Computed values

rhombohedral Hf2Zr2C3N [R-3m], (0001) plane strained biaxially by +1% / PET-OMat-S (machine-learned potential) / energy relative to the unstrained cell: 3.872 meV/atom / mean in-plane stress, positive in tension: 4.824 GPa
tetragonal Ti2CO2 [I-4m2], (110) biaxial strain, ε∥ = +2.4%, ε⊥ = 0 / PBE+D3(BJ) / energy relative to the unstrained cell: 5.928 meV/atom / mean in-plane stress, positive in tension: 3.272 GPa
trigonal intermetallic FeCo4Ni3 [P3m1] / PBEsol / energy of formation: 0.02 eV/atom
orthorhombic Cs2S3 (cesium sulfide) [Cmc21], +1.8% [010]/[001] shear strain / HSE06@PBE / calculated smallest direct gap: 2.447 eV
tetragonal HfNbO4 (hafnium niobium oxide) [P-4m2], ε_[100] = -1.5%, uniaxial / MACE-MPA-0 (machine-learned potential) / volume: 11.0 Å³/atom
alpha-quartz SiO2 [P3121], ε_[0001] = +1%, uniaxial / BKS (force field) / volume: 12.8 Å³/atom; vs experimental value: unstrained SiO2 (P3221): volume 12.55 Å³/atom (diffraction)
HfPd4AuZn2 [R-3m] / SevenNet-l3i5 (machine-learned potential) / energy of formation: -0.56 eV/atom
HfSnO4 [Cmmm], +1% biaxial strain in the (001) plane / PBEsol / static permittivity: 17.3
monoclinic ordered MoS1.25Se0.75 [Cm] / HSE06@PBE / calculated smallest direct gap: 1.787 eV
tetragonal ordered Hf0.5Zr0.5O2 [P-4m2], at 16 GPa / GW (G0W0 from PBE) / calculated band gap: 5.82 eV
chalcopyrite CuGaTe2 [I-42d] / PBE / volume: 29.0 Å³/atom
Zr2SnPtS8 (zirconium tin platinum sulfide), 2D sheet, lattice fixed to that of Zr2SnPtSe8 / LDA / calculated smallest direct gap: 0.940 eV